HSE gives CsHgInF6 in P312 a calculated energy band gap of 4.99 eV. r²SCAN predicts that Sn6Ge7Pb3 in Pm, monoclinic (at 1 gigapascals) has a calculated energy band gap of 0.00 eV. HLE16 gives SrPt4Sb6 in C2/c, monoclinic a calculated energy band gap of 0.00 eV. HSE gives FePb4 in P4/mcc, tetragonal a calculated energy band gap of 0.00 eV. GGA-PBEsol gives Mn3Co4Ge in Cmcm, orthorhombic (remark: doubtful: it relaxed to a cell whose proportions differ from the given one's by over 8%) a calculated energy band gap of 0.00 eV. HSE gives scheelite lutetium niobate (under biaxial strain of +2.4% in the (001) plane) a calculated energy band gap of 5.39 eV. HSE12 gives BeHgZn3Se5 in C222, orthorhombic (C2 site ordering, fraction of unlike pairs = 40%) (remark: doubtful: a label or description may not fit the structure that was computed) a calculated energy band gap of 2.33 eV. PBEsol+DMFT gives Ir4Ni5 in I4/mmm, tetragonal a calculated energy band gap of 0.00 eV. GGA-PBEsol gives PtZnPb2O6 in R3, rhombohedral (fixed PtNiPb2O6 cell) a calculated energy band gap of 0.00 eV. rev-vdW-DF2 predicts that SnV2S6 in C2/m (spins alternating (010) planes) has a calculated energy band gap of 0.00 eV. GW (G₀W₀@HSE06) predicts that MgHg2Zn3Se6 in Pmm2, orthorhombic (at 2 gigapascals) has a calculated energy band gap of 1.72 eV. rev-vdW-DF2 gives MnPdSeS3 in Cm a calculated energy band gap of 0.00 eV. r²SCAN+D3(BJ) gives ZrPoTe in P63mc, hexagonal a calculated energy band gap of 0.00 eV. HISS predicts that Ge6H14O5 in C2, monoclinic (at 3 gigapascals) has a calculated energy band gap of 4.83 eV. vdW-DF-C09 gives arsenic dioxide in Pmna, orthorhombic (at 1.5 gigapascals) (remark: doubtful: it relaxed to a cell whose proportions differ from the given one's by over 8%) a calculated energy band gap of 0.00 eV. HSE12s gives Cd2Zn2Hg2S3Se3 in P1, triclinic (P1 site ordering, fraction of unlike pairs = 75%) a calculated energy band gap of 1.50 eV. PBEsol+D3(BJ) predicts that C14H14Cl2ZnN2O in P-1 has a calculated energy band gap of 2.04 eV. GW (G₀W₀@PBEsol) gives SrAg2F8 in I422, tetragonal a calculated energy band gap of 5.11 eV. r²SCAN+rVV10 gives C12H24N2S2 in P-1, triclinic (at 4.5 gigapascals) a calculated energy band gap of 1.98 eV. HSE gives zinc tin nitride in R3m, rhombohedral a calculated energy band gap of 0.00 eV. r²SCAN predicts that TiSn3S6Se2 in C2, monoclinic (under biaxial strain of +0.8% in the (100) plane) has a calculated energy band gap of 0.52 eV. HSE gives NbFe2Co8 in C2/m, monoclinic (strained +5.4% in shear between [010] and [100]) a calculated energy band gap of 0.00 eV. HSE06+D3(BJ) predicts that Hf2Zr2S5Se3 in Pm, monoclinic (strained +1.5% in shear between [100] and [010]) has a calculated energy band gap of 1.18 eV. PBEsol+SOC predicts that PdCo2PtIn2 in P3m1, trigonal has a calculated energy band gap of 0.00 eV. WC gives SnVMoS6 in P3m1 (at 4 GPa) a calculated energy band gap of 0.00 eV. PBEsol+SOC gives fluorite-type americium dioxide (remark: doubtful) a calculated energy band gap of 0.00 eV. vdW-DF gives methane in I-43m, cubic (at 1 gigapascals) a calculated energy band gap of 7.98 eV. r²SCAN predicts that Cu3Se2 in R32 (+3.6% biaxial strain in the (0001) plane, other dimensions held) has a calculated energy band gap of 0.00 eV. HSEsol gives nickel phosphorus trisulfide in C2/m, monoclinic (+3% uniaxial strain parallel to [100]) a calculated energy band gap of 2.65 eV. In the lab, unstrained NiPS3 (C2/m) shows a band gap of 1.6 eV. DD-PBE0 gives C20H10I8O4 in P-1, triclinic a calculated energy band gap of 3.57 eV. r²SCAN gives FeRu4CoAl6 in Amm2 (remark: not the ground state) a calculated energy band gap of 0.00 eV. rSCAN gives Pb3BeSSe3 in Cm, monoclinic a calculated energy band gap of 1.24 eV.